Computed values

Within DFT-PBEsol, hexagonal SrSi₂ (strontium disilicide) [P6₃/mmc, No. 194] is found to have a bulk modulus of 59 GPa. In experiments on SrSi2 (SrSi2 type, P4332), the bulk modulus is 50.3 GPa.
ScPd2Zn3 [P6/mmm] was studied in DFT-PBEsol, where its bulk modulus equals 128 GPa.
Gd3ScC [Pm-3m] was studied in DFT-HSE06, where its bulk modulus equals 66 GPa.
orthorhombic Sr₂AgCd [Amm2, No. 38] was studied in PET-OMAD-S (machine-learned potential), where its bulk modulus equals 26 GPa.
Within PET-OMAD-S (machine-learned potential), trigonal Ga₅BN₆ [P3m1, No. 156] is found to have a bulk modulus of 197 GPa.
orthorhombic ordered YP₀.₂₅Sb₀.₇₅ [Cmmm, No. 65] was studied in PET-OMAD-S (machine-learned potential), where its bulk modulus equals 68 GPa.
Within DFT-HSE06, hexagonal La₂InCuSi₂ [P-6m2, No. 187] is found to have a bulk modulus of 76 GPa.
Within DFT-PBEsol, rock-salt lanthanum monoselenide [Fm-3m, No. 225] is found to have a bulk modulus of 78 GPa. In experiments on LaSe (Fm-3m), the bulk modulus is 74 GPa (powder, synchrotron X-ray diffraction in a diamond anvil cell).
Within BLYP, cubic BaSrLuAsO₆ [F-43m, No. 216] is found to have a bulk modulus of 132 GPa.
Within DFT-PBEsol, trigonal La₂Ag₃NiAl₂ [P3m1, No. 156] is found to have a bulk modulus of 76 GPa.
Within SevenNet-l3i5 (machine-learned potential), tetragonal CaRu₂SiGe [I4mm, No. 107] is found to have a bulk modulus of 116 GPa.
Li5AgSb2O8 [P-4] was studied in DFT-PBEsol, where its bulk modulus equals 60 GPa.
monoclinic GaAl₆P₃As₄ [C2/m, No. 12] was studied in DFT-PBEsol, where its bulk modulus equals 94 GPa.
monoclinic ordered In₂Se₂.₅S₀.₅ [Pm, No. 6] was studied in PET-MAD-S 1.6 (machine-learned potential), where its bulk modulus equals 31 GPa.
Li2GaBS4 [I-4] was studied in MACE-MPA-0+D3(BJ) (machine-learned potential), where its bulk modulus equals 64 GPa.
Al2SnO5 [Cmcm] was studied in rigid-ion Morse (force field), where its bulk modulus equals 190 GPa.
Within DFT-PBEsol, hexagonal NbMoCN [P-6m2, No. 187] is found to have a bulk modulus of 340 GPa.
tetragonal Ca₂ScAg₃ [P4/mmm, No. 123] was studied in PET-OMat-S (machine-learned potential), where its bulk modulus equals 46 GPa.
orthorhombic WPt₂Ni [Pmmm, No. 47] was studied in SOGGA, where its bulk modulus equals 309 GPa.
cubic Ag₄Cu₄Bi₃Sb [P-43m, No. 215] was studied in DFT-PBEsol, where its bulk modulus equals 86 GPa.
rhombohedral LaFe₂Si [R-3m, No. 166] was studied in DFT-HSE06 (remark: doubtful), where its bulk modulus equals 74 GPa.
In4AlP2N3 [Imm2] was studied in DFT-PBEsol, where its bulk modulus equals 106 GPa.
rhombohedral K₂InTlI₆ [R3, No. 146] was studied in DFT-PBEsol, where its bulk modulus equals 13 GPa.
tetragonal YAgGa₂Al [I-4m2, No. 119] was studied in DFT-r2SCAN, where its bulk modulus equals 91 GPa.
rhombohedral SrCaPI [R3m, No. 160] was studied in PET-OMAD-S (machine-learned potential), where its bulk modulus equals 31 GPa.
trigonal Cs₃FBr₂ [P-3m1, No. 164] was studied in DFT-PBEsol, where its bulk modulus equals 15 GPa.
Within DFT-PBEsol, cubic Mg₄ScAg₃ [Im-3m, No. 229] is found to have a bulk modulus of 61 GPa.
Within rVV10, rhombohedral As₂Sb₂S₃ [R-3m, No. 166] is found to have a bulk modulus of 41 GPa.
tetragonal WAu₆Sn [P4/mmm, No. 123] was studied in DFT-PBEsol, where its bulk modulus equals 156 GPa.
Within DFT-PBEsol, ZrHf2B6 [P6/mmm] is found to have a bulk modulus of 258 GPa.
Li2ZnGeTe2Se2 [P1] was studied in DFT-PBEsol, where its bulk modulus equals 33 GPa.
Within rVV10, rhombohedral Cu₂MoBr₆ [R-3, No. 148] is found to have a bulk modulus of 23 GPa.